Crystal; Space group; System; Functional; Computed band gap [eV]; expt.
TiTa2W2Mo4; C2/m; (100) surface, 12.8 Å film; vdW-DF3-opt2; 0.0; -
Y6AlSb2 (10-10); P-62m, No. 189; 7.1 Å film; DFT-PBEsol; 0.0; -
H2V2O5; C2/m; (100) surface, 11.9 Å film; DFT-r2SCAN; 0.0; H2V2O5 (C2/m): optical gap = 1.2 eV (nanostructure, absorption onset from reflectance)
TlIO4 (1 0 0); I41/a, No. 88; 8.8 Å film; HISS; 4.3; -
La7Bi3N2 (0 1 0); Cmmm, No. 65; 12.7 Å film; DFT-HSE06; 0.0; -
ZrTiAs (1 0 0); I4/mmm, No. 139; 3.7 Å film; DFT-r2SCAN; 0.0; -
Ta5VPt2; P-4m2, No. 115; -; DFT-PBEsol; 0.0; -
MnCoFe2Pt4Pd2Ni2; Pm, No. 6; -; DFT-PBEsol; 0.0; -